Simulation summary

2H-TaS2, uniaxial [1-100] strain of +3% by HSE06+D3(BJ) → theoretical band gap 0.00 eV
ordered PtAl0.25Ga0.75 [Im-3m, No. 229] by HSE06 → theoretical band gap 0.00 eV
M'-YTaO4, applied [010]–[100] shear of +3% by HSE06 → theoretical band gap 5.77 eV [measured: YTaO4 (P2/c): optical gap = 5.1 eV (at an unstated temperature, from absorption and luminescence, on a powder)]
Ag4 As2 Ba1 P2 Sr3 [Cm, No. 8] by HSE06 → theoretical band gap 0.64 eV
Co1 Fe3 Mn2 [P4/mmm, No. 123], at 10 GPa by PBEsol+DMFT → theoretical band gap 0.00 eV
O4 Sc1 V1 [P2/c, No. 13] by HSE06 → theoretical band gap 3.46 eV [measured: O4 Sc1 V1 (I41/amd): optical gap = 3.49 eV (77 K, lowest band of the luminescence excitation spectrum)]
Bi1 La1 O6 Ti1 [P312, No. 149] by r²SCAN+rVV10 → theoretical band gap 2.29 eV
F6 In1 Sb1 [R-3, No. 148] by r²SCAN0+SOC → theoretical band gap 5.52 eV
Ba2Sb [I4/mmm], -1.5% uniaxial strain along [110], other dimensions held by HSE03 → theoretical band gap 0.00 eV
trigonal BaSi2 [P-3m1], -0.75% biaxial strain in the (0001) plane by HSE06 → theoretical band gap 0.00 eV [measured: unstrained BaSi2 (Pnma): band gap = 1.24 eV (diffuse reflectance)]
Be1 Cd2 Te3 [P3m1, No. 156] by GW (G₀W₀@HSE06) → theoretical band gap 2.31 eV
In2 Pt1 [Fm-3m, No. 225], -2.4% equibiaxial strain in (111) by HSE06 → theoretical band gap 0.00 eV